{"formula": "AlInLi2S4", "sg": "I-4", "case": "Ga_In, substitution level 1/4", "xc": "PBE+D3(BJ)", "ΔE_sub [eV]": -0.3}
{"formula": "diarsenic triselenide", "case": "Va_As (q = 0) (6-fold site) in a sheet, 30-atom supercell, Se-rich conditions", "xc": "MACE-MPA-0 (machine-learned potential)", "energy of formation [eV]": 0.7}
{"formula": "LiH2OBr", "sg": "Cmcm", "observed": "a = 8.062, b = 7.994, c = 7.946 Å (diffraction, on the paper's own axes)", "xc": "DFT (PBEsol)", "unit-cell parameter a [Å]": 8.020, "cell length b [Å]": 7.841, "lattice constant c [Å]": 7.778}
{"formula": "Si3C2Ge", "sg": "I-4m2", "xc": "DFT (r2SCAN)", "formation energy [eV/atom]": 0.1}
{"formula": "Sb4SeTe5", "sg": "Cm", "case": "sheet, 1 layer", "xc": "RPBE+D3(BJ)", "remark": "doubtful", "valence band maximum below the vacuum level [eV]": 5.1}
{"formula": "TiS", "sg": "P-6m2", "case": "(11-20) surface, 11.3 Å film", "xc": "PET-OMat-S (machine-learned potential)", "specific surface energy [J/m2]": 1.4}
{"formula": "FeMnRu2La4Si4", "sg": "I-42m", "xc": "DFT (PBEsol)", "DOS within ~0.4 eV of E_F [states/eV per atom]": 0.805, "spin polarization P close to the Fermi level [%]": -23.58, "largest single-site spin moment (m_max) [μB]": 2.716}
{"formula": "Bi2Te3", "case": "neutral Bi vacancy in a sheet, 35-atom cell", "xc": "DFT (PBEsol)", "remark": "doubtful", "E_vac − E_F [eV]": 5.3}
{"formula": "In2PAs(100) slab", "sg": "Pmn21", "case": "6.4 Å thick layer", "xc": "DFT (PBEsol)", "computed E_g^dir [eV]": 0.555}
{"formula": "manganese monophosphide", "case": "slab model of the (100) surface, roughly 8 Å in thickness, outermost P sites occupied by B", "xc": "DFT (PBE)", "DOS within ~0.2 eV of E_F [states/eV per atom]": 0.687, "spin polarization P close to the Fermi level [%]": -29.75, "largest single-site spin moment (m_max) [μB]": 2.100}
{"formula": "ZnCdSe2(11-20) slab", "sg": "P3m1", "case": "8.4 Å thick layer", "observed": "bulk ZnCdSe2 (alloy, F-43m): band gap 2.1 eV (experimental value quoted from Adachi's 2009 compilation)", "xc": "HSE06@PBE", "computed band-gap energy [eV]": 2.5}
{"formula": "B2 ruthenium monoaluminide(110) slab", "case": "10.5 Å thick layer", "xc": "revPBE", "E_vac − E_F [eV]": 4.6}
{"formula": "RbCs3Br2I2", "sg": "R-3m", "case": "Se_I, substitution level 1/8", "xc": "DFT (PBEsol)", "unit-cell parameter a [Å]": 5.127, "lattice constant c [Å]": 51.25, "average of the 6 shortest interatomic distances from the doping site [Å]": 3.688, "volume change per atom [%]": -0.929}
{"formula": "NbTiSr2O6", "sg": "P4/mmm", "case": "C_i (q = 0), 30-atom host supercell, chemical potentials taken from the elemental phases", "xc": "MACE-MPA-0 (machine-learned potential)", "energy of formation [eV]": 4.3}
{"formula": "Mg2SnZnO4", "sg": "P4/mmm", "xc": "hybrid DFT (HSE06)", "computed band-gap energy [eV]": 0.0}
{"formula": "TiHfN(100) slab", "sg": "Cmmm", "case": "10.4 Å thick layer", "xc": "PET-OMat-S (machine-learned potential)", "specific surface energy [J/m2]": 1.9}
{"formula": "Pt5AgCu3Al3", "sg": "P2/m", "case": "neutral Cu-on-Al antisite (next to 4 Cu and 8 Pt), 24-atom cell", "xc": "DFT (PBEsol)", "mean outward displacement of first-shell atoms from the defect site [Å]": -0.003, "maximum host-atom displacement Δr_max [Å]": 0.074}
{"formula": "Al2O3", "case": "(0001) film, about 9 Å thick", "xc": "PBE0@PBE", "electron affinity [eV]": 1.1}
{"formula": "ScGe2SbS5", "sg": "P3m1", "case": "2D slab, layer count 2", "xc": "DFT (LDA)", "remark": "doubtful", "E_vac − E_F [eV]": 4.3}
{"formula": "CaSrTe2(110) slab", "sg": "P4/mmm", "case": "16.2 Å thick layer", "xc": "PBEsol+D3(BJ)", "specific surface energy [J/m2]": 0.6}
{"formula": "Mo3W2(001) slab", "sg": "C2/m", "case": "8.1 Å thick layer", "xc": "DFT (PBEsol)", "average nearest-neighbour interatomic distance [Å]": 2.569, "separation of the film's two opposite outermost atomic planes [Å]": 6.979, "minimum interatomic distance [Å]": 2.475}
{"formula": "AlGaInAs3", "sg": "P3m1", "xc": "DFT (PBE)", "unit-cell parameter a [Å]": 4.163, "lattice constant c [Å]": 10.22, "density ρ [g/cm³]": 4.722, "average nearest-neighbour interatomic distance [Å]": 2.515, "minimum interatomic distance [Å]": 2.469}
{"formula": "cerium hexaboride(111) slab", "sg": "Pm-3m", "case": "4.7 Å thick layer", "observed": "work function 3.44 eV (single crystal, (111) face, 300 K, field-emission retarding potential)", "xc": "DFT (r2SCAN)", "remark": "doubtful", "E_vac − E_F [eV]": 4.1}
{"formula": "Ge5Si", "sg": "Imm2", "xc": "DFT (LDA)", "computed E_g^dir [eV]": 0.312}